r²SCAN predicts that Ca1 Ga2 Ir1 Pd1 [P4/nmm] has a V_zz(Ir) of -11.7 ×10²¹ V/m² and a η_Q(Ir) of 0.00.
r²SCAN + spin-orbit coupling gives Co2 Mn1 Te6 [C2/m] a MAE density of 0.097 MJ/m³ and a magnetic anisotropy energy (MAE) of 0.13 meV per magnetic atom.
In the lab, HfV2 (Fd-3m) shows a Poisson's ratio of 0.37 (300 K, ultrasonic), a C11 of 128 GPa (Laves C15, 200 K) and a C12 of 102 GPa (Laves C15, 200 K). revPBE predicts that C15 HfV2 [Fd-3m] has a rigidity modulus μ of the isotropic aggregate of 7.40 GPa, an E_iso of 21.8 GPa, a ν_iso of 0.472, a C11 of 138 GPa, a C12 of 124 GPa and a C13 of 124 GPa.
r²SCAN + spin-orbit coupling predicts that As1 Cr1 Ga1 O6 [P42nm] has an orbital contribution to the Cr magnetic moment with spins oriented along the a axis of -0.029 Bohr magnetons.
r²SCAN gives Cu2ZnGeSe2S2 [Fmm2] a h⁺ polaron eff. mass of 0.46 m_0.
r²SCAN gives Zn2Sn2As3N [C2] an As rms displacement from equilibrium along a, ⟨u_a²⟩^(1/2), at 298 K of 0.092 Å, a root-mean-square displacement of arsenic atoms along b at 298 K of 0.088 Å, a root-mean-square displacement of arsenic along the c axis at 298 K of 0.088 Å, a N rms displacement from equilibrium along a, ⟨u_a²⟩^(1/2), at 298 K of 0.084 Å, a root-mean-square displacement of nitrogen atoms along b at 298 K of 0.087 Å and a root-mean-square displacement of nitrogen along the c axis at 298 K of 0.088 Å.
HSE06 predicts that the point defect F_{i} in orthorhombic BaF2 has a (+1/0) level relative to the valence band maximum of 0.77 eV.
r²SCAN+rVV10 predicts that K2Au2P2Se6 [C2/m] has a V_zz(Au) of -46.6 ×10²¹ V/m² and a η_Q(Au) of 0.11.
r²SCAN with HSE06 band edges predicts that the point defect Tm_{Mg} in magnesite (MgCO3) (in the growth that favours it most) has a formation energy with the Fermi level at midgap of 0.86 eV.
r²SCAN gives Pt2 Sc3 Y2 [C2/m] a V_zz(Pt) of -26.0 ×10²¹ V/m² and a η_Q(Pt) of 0.75.
r²SCAN + spin-orbit coupling gives Fe1 N3 Sr3 [P63/m] a MAE density of -0.14 MJ/m³ and a magnetic anisotropy energy (MAE) of -0.12 meV per magnetic atom.
r²SCAN+U predicts that Eu1 N7 Si4 Y1 [P63mc] has a T_Curie of 2.4 K, a molecular-field ordering temperature of 3.0 K, a θ_CW of 3.0 K, a total magnon bandwidth W_mag of 0.29 meV, a spin-wave stiffness constant D of 1.3 meV Å² and an exchange stiffness constant of 0.02 pJ/m.
r²SCAN + spin-orbit coupling gives Fe1 Ni2 Ti3 [Cmmm] a m_orb(Fe) for M ∥ b of 0.030 Bohr magnetons and an orbital contribution to the Fe magnetic moment with spins oriented along the a axis of 0.026 Bohr magnetons.
r²SCAN predicts that B1 Pd1 Pt2 [Cmcm] has a hyperbolic bandwidth of 0.00 eV.
r²SCAN+rVV10 gives Y6PtTe2 [P-62m] a V_zz(Pt) of 32.6 ×10²¹ V/m² and a η_Q(Pt) of 0.00.
HSE06 + spin-orbit coupling predicts that Ca3 Pb1 [Pm-3m] has a thermoelectric power of the undoped crystal at 300 K with density-of-states scattering of -50 μV/K, a thermoelectric power of the undoped crystal at 600 K with density-of-states scattering of -77 μV/K and a thermoelectric power of the undoped crystal at 900 K with density-of-states scattering of -82 μV/K.
r²SCAN predicts that Au1 Ca1 Ga2 Zn1 [Imm2] has an absolute value of the nuclear quadrupole coupling constant of gold of 164 MHz and a position of the highest-frequency peak in the gold NQR spectrum of 89.7 MHz.
r²SCAN gives Pd3 Pt1 V1 [Cmcm] a V_zz(Pt) of -16.4 ×10²¹ V/m² and a η_Q(Pt) of 0.12.
r²SCAN + spin-orbit coupling predicts that Al5 Mn2 Y1 [I4/mmm] has a MAE density of -0.055 MJ/m³ and a magnetic anisotropy energy (MAE) of -0.023 meV per magnetic atom.
r²SCAN gives Al1 Co2 Ir2 Zn1 Zr2 [P-4m2] a V_zz(Ir) of -2.14 ×10²¹ V/m² and a η_Q(Ir) of 0.81.
HSE06 + spin-orbit coupling predicts that free holes in Al1 Cl4 Tl1 [Pnma] has a maximum S²σ/τ at 900 K of 23 ×10¹⁰ W/(m K² s).
r²SCAN+U gives KNiCoF6 [C2] a distance between the nearest cobalt and fluorine atoms of 1.92 Å, a distance between the nearest nickel and fluorine atoms of 1.99 Å and a distance between the nearest potassium and fluorine atoms of 2.64 Å.
r²SCAN predicts that Pd2 Si2 Tb1 [I4/mmm] has a hyperbolic bandwidth of 0.00 eV.
r²SCAN with HSE06 band edges predicts that the point defect Mg_{In} in In2 Mo1 O6 [P42/mnm] (in the growth that favours it most) (remark: further charges may be stable) has a formation energy with the Fermi level at midgap of 1.26 eV.
r²SCAN shifted to the HSE06 gap predicts that H2 K1 Pd1 Rb1 [I4mm] has a direct absorption coefficient at 589 nm of 8.9 per μm.
r²SCAN predicts that Ag2 Ca5 Pt2 [Cmce] has a V_zz(Pt) of -16.9 ×10²¹ V/m², a η_Q(Pt) of 0.00 and a η_Q(Ag) of 0.65.
r²SCAN with HSE06 band edges gives the point defect W_{Nb} in monoclinic AlNbO4 (in the growth that favours it most) a formation energy with the Fermi level at midgap of -0.41 eV.
r²SCAN predicts that 193Ir Mössbauer spectroscopy of Ir3 La2 Sn1 [R-3m] has an Ir quadrupole splitting of 2.70 mm/s, a V_zz(Ir) of 15.2 ×10²¹ V/m² and a η_Q(Ir) of 0.99.
r²SCAN with HSE06 band edges predicts that the point defect Cr_{Hf} in Hf3 O8 Ti1 [P-1] (site 2i at 0.22 0.79 0.77, in the growth that favours it most) has a ΔE_f(q = +2) with the Fermi energy at the VBM of -1.60 eV, a ΔE_f(q = +1) with the Fermi energy at the VBM of -0.48 eV, a ΔE_f(q = 0) with the Fermi energy at the VBM of 1.06 eV and a ΔE_f(q = -1) with the Fermi energy at the VBM of 3.12 eV.
r²SCAN predicts that Al2 Ir1 O6 [P42/mnm] has a V_zz(Ir) of -40.3 ×10²¹ V/m² and a η_Q(Ir) of 0.77.
HSE06 + spin-orbit coupling predicts that free holes in Ag1 Au1 Cl4 [C2/c] has a maximum S²σ/τ at 300 K of 14 ×10¹⁰ W/(m K² s), a maximum S²σ/τ at 600 K of 23 ×10¹⁰ W/(m K² s) and a maximum S²σ/τ at 900 K of 26 ×10¹⁰ W/(m K² s).
r²SCAN predicts that Al1 Au1 S2 [P2/c] has a V_zz(Au) of -37.7 ×10²¹ V/m², a η_Q(Au) of 0.15, an absolute value of the nuclear quadrupole coupling constant of gold of 498 MHz and a position of the highest-frequency peak in the gold NQR spectrum of 250 MHz.